Crystal; Case; Functional; Result; experiment
2H-SiC; -; PBEsol; mean atomic volume 10.4 Å³ per atom; volume = 10.34 Å³/atom (diffraction)
intermetallic AuAg₃; film, in (0001) orientation,, ≈10 Å thick, Ag → Cu substitution at the outermost Ag sites; PBE; work function φ 4.70 eV; -